{"compound": "NaBa4B3N6", "space_group": "Im-3m", "method": "r²SCAN", "magnetization M [μB per atom]": 0.00}
{"compound": "Zr4N5", "space_group": "C2/m", "system": "O in an interstitial position", "method": "r²SCAN", "E_bind (single O interstitial) [eV]": 2.72, "volume change on inserting one O atom [Å3]": 4.7, "change in total magnetization of the cell upon insertion of one O atom [Bohr magnetons]": 0.00}
{"compound": "CsBSe3", "space_group": "P21/c", "method": "DD-RSH-CAM with spin-orbit coupling", "calculated difference between the lowest direct and fundamental band gaps (E_dir − Eg) in DD-RSH-CAM [eV]": 0.10}
{"compound": "Ti6O", "space_group": "P-31c", "method": "r²SCAN", "crystal density [g cm⁻³]": 4.73, "energy above the lowest-energy combination of other phases [meV/atom]": -12, "E_coh [eV atom⁻¹]": 5.31, "density of states at the Fermi level [per eV per atom]": 0.53}
{"compound": "enargite-type Cu3PSe4", "system": "F in an interstitial position", "method": "the study of a defect (r²SCAN, against HSE06's band edges)", "formation energy of the defect with the Fermi level at mid-gap, under growth conditions that favour it [eV]": 1.48, "interstitial formation energy at mid-gap (elemental reference) [eV]": -1.78}
{"compound": "MoTi7Ca32N32 (1-10) surface", "space_group": "P1", "method": "PBEsol", "surface energy per unit area [J/m2]": 0.87}
{"compound": "FeB-type HfB", "system": "element: B, temperature: 1200, vacancies: 2", "method": "PET-MAD, by classical dynamics", "remark": "an upper limit", "log10 of the B tracer diffusion coefficient (or its upper bound) at 1200 K with 2% B vacancies, from MD with a universal interatomic potential [cm²/s]": -8.05}
{"compound": "Hg3AgCl8", "space_group": "P-1", "method": "HSE06", "calculated Eg [eV]": 1.64}
{"compound": "CuTi8O10(O2)(SO4)7", "space_group": "P1", "method": "r²SCAN", "crystal density [g cm⁻³]": 2.97, "energy above the lowest-energy combination of other phases [meV/atom]": 66, "E_coh [eV atom⁻¹]": 5.22}
{"compound": "PdCeSb (10-13) surface", "space_group": "P63/mmc", "method": "r²SCAN", "remark": "perhaps lowered by a distortion", "surface energy per unit area [J/m2]": 0.94}
{"compound": "Sr3MoO6", "space_group": "R-3", "system": "(21-34) surface", "method": "band alignment (HSE06, as a correction to r²SCAN+rVV10)", "remark": "about 0.5 eV less on a face of like energy", "minimum band offset relative to CdTe (HSE06) [eV]": -0.01, "hole barrier height Φh from CdTe (HSE06, most stable facet) [eV]": -0.01}
{"compound": "MgZn4Te5", "space_group": "P3m1", "system": "(10-10) surface", "method": "r²SCAN", "surface energy per unit area [J/m2]": 0.28}
{"compound": "high-temperature clinoenstatite (MgSiO3)", "space_group": "C2/c", "method": "r²SCAN", "atomic volume [Å³ per atom]": 10.7, "experiment": "MgSiO3 (Pbca): volume = 10.43 Å³/atom (diffraction)"}
{"compound": "Ta2Ti3C4 (001) surface", "space_group": "C2/m", "method": "r²SCAN", "surface energy per unit area [J/m2]": 2.70}
{"compound": "Rh8PdSr7Te8O48", "space_group": "C2", "method": "r²SCAN", "formation energy per atom [eV atom⁻¹]": -1.50}
{"compound": "Ti3Nb2C4", "space_group": "C2/m", "system": "(31-2) surface", "method": "the study of adsorption in HSE06+D4 (starting from r²SCAN's structures)", "adsorption energy ΔE_H calculated with HSE06+D4 [eV]": -1.16, "adsorption energy ΔE_Cl calculated with HSE06+D4 [eV]": -2.54, "difference in adsorption energies ΔE_ads(H) − ΔE_ads(Cl) from D4-corrected HSE06 [eV]": 1.39}